DFT results

Within BEEF-vdW, H_i in SnPtTe (Pbca) (remark: in a cell of 24 atoms) is found to have a binding energy (BE) of one additional H atom of -0.84 eV and a volume change on inserting one H atom of 9.4 Å³. Within r²SCAN, ZnCuNd (Pnma) (remark: 4f moments left out) is found to have a magnetic moment of 0.00 μB/atom. Within r2SCAN+rVV10, Li8NiMn3O12 (P2) is found to have an E_f of -2.15 eV/atom. GaCo3Ta3SiAs (C222) was studied in HSE, where its calculated minimum direct band gap equals 1.38 eV. The (11-20) surface of Be4BPS4 (R3m) was studied in r²SCAN, where its specific surface energy equals 0.86 J m-2. Within r²SCAN, Sr4ThC9 (Im-3m) is found to have an elastic shear modulus of 53 GPa and a Young's modulus (Y) of 135 GPa. Within GGA-PBEsol, Ni3Sn-type lanthanum trialuminide (P6_3/mmc) is found to have a V/N of 21.7 Å^3/atom. Within HSE, AgK2 (P6_3/mmc) is found to have a calculated E_g of 0.00 eV. Within r2SCAN+rVV10, with faces that a learned potential relaxed and DFT didn't, LaRbGeSeS3 (P2_1) is found to have a 5 nm particle formation energy from slabs optimized with a machine learning potential rather than DFT of -1.417 eV/atom. Lu2CrO6 (P212121) was studied in r²SCAN, where its E_f equals -2.85 eV/atom. The (001) surface of Fe2LaP2 (I4/mmm) was studied in RPBE, where its E_ads(H) from RPBE equals -0.31 eV, its E_ads(N) from RPBE equals -0.80 eV and its DFT-RPBE ΔΔE_ads(H − N) equals 0.49 eV. Within r²SCAN, the (112) surface of CoMnP (Pnma) is found to have a specific surface energy of 1.69 J m-2. Within r2SCAN+U, silver pyrotungstate (Fd-3m) is found to have a V/N of 12.5 Å^3/atom. In the lab, Ag2W2O7 (P-1) shows a volume of 13.88 Å³/atom (diffraction). RhAsSe (P2_13) was studied in DD-r2SCANH with spin-orbit coupling, where its lowest direct band-to-band transition energy minus band gap in DD-r2SCANH equals 0.46 eV. NiPt2 (R-3m) was studied in r²SCAN, where its maximum atomic magnetic moment μ_max equals 1.19 μB, its magnetisation μ_0M equals 0.00 T, its magnitude of the spin polarization at the Fermi level equals 0.00 % and its energy advantage of parallel spin alignment over the best alternative arrangement equals -41 meV per magnetic atom. Mg3Se2S (Immm) was studied in r2SCAN+rVV10, where its elastic shear modulus equals 51 GPa and its Young's modulus (Y) equals 124 GPa. The (100) surface of Hf2KN3 (I4/mmm) was studied in GGA-PBEsol, where its specific surface energy equals 1.28 J m-2. Within r²SCAN, the (11-1) surface of KGdC2O6 (C2/c) is found to have an ionization potential (IP) of 5.89 eV. CuI (Cmcm) was studied in HSE06+D3, where its magnetic moment equals 0.00 μB/atom. tungsten triboride (P-6m2) was studied in r²SCAN, where its elastic shear modulus equals 233 GPa and its Young's modulus (Y) equals 559 GPa. AlScCa3SiS8 (Pc) was studied in HSE, where its calculated minimum direct band gap equals 3.83 eV. Within r²SCAN, MgGd2GeO6 (P2_1/c) is found to have a mass density of 7.53 g cm⁻³, a decomposition energy ΔE_d (compound minus competing phases) of -9 meV/atom and a cohesion energy of 6.15 eV/atom. In2N (P6_3mc) was studied in r2SCAN+rVV10, where its mass density equals 7.95 g cm⁻³, its decomposition energy ΔE_d (compound minus competing phases) equals 264 meV/atom, its cohesion energy equals 3.20 eV/atom and its DOS at E_F equals 0.20 per eV per atom. Ag_i in Hf2GeSiO8 (C2/m) was studied in r2SCAN, against HSE06's band edges, where its depth of the donor charge transition level from the CBM equals 2.52 eV, its deepest defect level measured from the nearest band edge equals 2.52 eV and its acceptor charge transition level referenced to the VBM equals 4.22 eV.